{"formula": "ZrHf2Se5Te", "sg": "Cm", "case": "biaxially strained by +1.5% in the (100) plane", "xc": "PBE+D3(BJ)", "longest Se bond length in the first coordination shell [Å]": 2.711, "ε_⊥ (normal to the (100) plane) [%]": -1.201}
{"formula": "β-Ge3N4", "sg": "P63/m", "xc": "hybrid DFT (HSE06)", "theoretical band gap E_g [eV]": 3.72}
{"formula": "FeScGe", "sg": "P-62m", "case": "biaxially strained by +1% in the (10-10) plane", "observed": "unstrained FeScGe (hexagonal Fe2P-type, P-62m): ordered moment = 0.53 μB (single crystal, for Fe, 4 K, single-crystal neutron diffraction)", "xc": "MS2", "near-Fermi-level density of states (DOS, window half-width ≈ 0.2 eV) [states/eV per atom]": 0.640, "spin polarization near E_F [%]": -24.62, "largest local magnetic moment (spin contribution) [μ_B]": 2.375}
{"formula": "1T-tin diselenide", "sg": "P-3m1", "case": "+3% shear, axes [1-100] and [11-20]", "xc": "MACE-MPA-0+D3(BJ) (machine-learned potential)", "softest optical mode frequency at q = 0 (negative if unstable) [1/cm]": 116.7}
{"formula": "SnSSe", "sg": "Cc", "case": "-1.6% uniaxial strain parallel to [010]", "xc": "DFT (r2SCAN)", "remark": "doubtful", "orientationally averaged effective hole mass (harmonic average) [m_e]": 0.601}
{"formula": "KMgAs", "sg": "P4/nmm", "case": "+3% biaxial strain in the (100) plane", "xc": "PET-OMAD-S (machine-learned potential)", "softest optical mode frequency at q = 0 (negative if unstable) [1/cm]": 89.75}
{"formula": "PbSi3C2Ge2", "sg": "Cmm2", "case": "-3% uniaxial strain parallel to [001]", "xc": "DFT (r2SCAN)", "unit-cell edge length a [Å]": 6.395, "unit-cell parameter b [Å]": 7.980, "cell length c [Å]": 5.211, "density ρ [g/cm³]": 5.753, "mean nearest-neighbour (NN) spacing [Å]": 2.103, "smallest first-neighbour distance of lead [Å]": 2.502}
{"formula": "MoTiS2Se2", "sg": "P3m1", "case": "+4.5% equibiaxial strain in (0001), other strain components zero", "xc": "rVV10", "mean nearest-neighbour (NN) spacing [Å]": 2.534, "smallest first-neighbour distance of sulfur [Å]": 2.461, "longest S bond length in the first coordination shell [Å]": 2.503}
{"formula": "ZnHgSSe", "sg": "P3m1", "case": "biaxially strained by +1.6% in the (0001) plane", "xc": "PET-MAD-S 1.6 (machine-learned potential)", "strain energy per atom [meV per atom]": 3.582, "direction-averaged in-plane stress σ_ip (positive for tension) [GPa]": 1.455}
{"formula": "ScVBC", "sg": "Pmmn", "xc": "DFT-PBE", "unit-cell edge length a [Å]": 3.359, "unit-cell parameter b [Å]": 9.432, "cell length c [Å]": 5.782}
{"formula": "Ga6SSe2Te6", "case": "sheet", "xc": "PBE+D3(BJ)", "remark": "doubtful", "electron work function [eV]": 4.92}
{"formula": "NbTaLuLaO8", "sg": "P2", "xc": "DFT-PBEsol", "average volume per atom [Å³ per atom]": 12.6}
{"formula": "Sc2PCl3", "sg": "P4/mmm", "xc": "PW91", "elastic modulus C33 [GPa]": 190.6, "elastic modulus C44 [GPa]": 17.59}
{"formula": "As2Se3", "case": "sheet, -0.8% uniaxial strain along a shortest lattice vector", "xc": "PET-MAD-S 1.6 (machine-learned potential)", "remark": "doubtful: it relaxed to a cell whose proportions differ from the given one's by over 8%; without LO-TO splitting", "highest Γ-point phonon frequency [1/cm]": 285}
{"formula": "PtHfSi", "sg": "F-43m", "case": "+2% equibiaxial strain in (110), other strain components zero", "xc": "PBE0@PBE", "theoretical direct band gap [eV]": 3.110}
{"formula": "Bi2SnTe4", "sg": "I-4m2", "xc": "DFT-PBE", "average volume per atom [Å³ per atom]": 36.1}
{"formula": "TaWAl", "sg": "P-6m2", "xc": "rev-vdW-DF2", "average volume per atom [Å³ per atom]": 16.7}
{"formula": "In3Sb", "sg": "Pmm2", "xc": "DFT-PBE", "near-Fermi-level density of states (DOS, window half-width ≈ 0.2 eV) [states/eV per atom]": 0.445, "⟨v_F⟩ [10⁵ m/s]": 7.220}
{"formula": "NiPt2Pd", "sg": "Pmmm", "case": "-2.4% uniaxial strain parallel to [010]", "xc": "EAM (force field)", "strain energy per atom [meV per atom]": 2.313, "uniaxial stress (+ tensile, − compressive) [GPa]": -2.080}
{"formula": "GaSc3O6", "sg": "R3", "case": "at p = 10 GPa", "xc": "r²SCAN+D3(BJ)-ATM", "orientationally averaged effective hole mass (harmonic average) [m_e]": 1.189}
{"formula": "FeCoPd2", "sg": "Pmmm", "xc": "EAM (force field)", "average volume per atom [Å³ per atom]": 13.2}
{"formula": "zinc-blende gallium arsenide", "sg": "F-43m", "observed": "highest zone-centre phonon = 268.2 cm⁻¹ (far-infrared ellipsometry)", "xc": "DFT (LDA)", "remark": "without LO-TO splitting", "highest Γ-point phonon frequency [1/cm]": 273}
{"formula": "sodium hexafluoroindate", "sg": "Fm-3m", "xc": "SevenNet-0 (machine-learned potential)", "formation energy from the elements [eV atom⁻¹]": -2.56}
{"formula": "Ni2BO3F", "sg": "Pnma", "xc": "PBE+U", "largest local magnetic moment (spin contribution) [μ_B]": 1.810}